Q: What does r2SCAN+rVV10+SOC give for FrCsAt2 [P4/mmm] (-0.8% (001) biaxial strain)?
A: The atomic volume is 50.8 A^3/atom.

Q: What does HSE06 give for Mg2ZrTiO6 [C2/m]?
A: The atomic volume is 10.9 A^3/atom.

Task: estimate the r2SCAN result for Ta3Nb3CN2 [P3m1].
Answer: atomic volume 13.7 A^3/atom

Task: estimate the AM05 result for YNbN2 [P63/mmc].
Answer: atomic volume 11.9 A^3/atom

Task: estimate the PET-MAD-S 1.6 (machine-learned potential) result for NaInTe2 [P-4m2].
Answer: atomic volume 37.9 A^3/atom
Measurements on NaInTe2 (I4/mcm) find a volume of 31.53 Å³/atom (diffraction).

Task: estimate the LAK result for inverse perovskite Ti3InN.
Answer: atomic volume 15.2 A^3/atom

Task: estimate the TM result for Be3N2 [P63/mmc] (+1.2% (0001) biaxial strain).
Answer: atomic volume 6.9 A^3/atom
When unstrained Be3N2 (Ia-3) is measured, the volume is 6.75 Å³/atom (diffraction).

Q: What does HSEsol give for Ti3Pt2Si [P4/mmm]?
A: The atomic volume is 14.5 A^3/atom.

Q: What does r2SCAN give for Cu2GeSSe2 [Cmc21]?
A: The atomic volume is 20.4 A^3/atom.

Task: estimate the PBEsol result for RuPtZnAl [F-43m].
Answer: atomic volume 13.5 A^3/atom

Task: estimate the LDA result for NaTlSe2S [Cm].
Answer: atomic volume 25.2 A^3/atom

Q: What does AM05 give for zinc-blende BP [F-43m]?
A: The atomic volume is 11.5 A^3/atom.
Experimentally, BP (F-43m) has a volume of 11.77 Å³/atom (diffraction).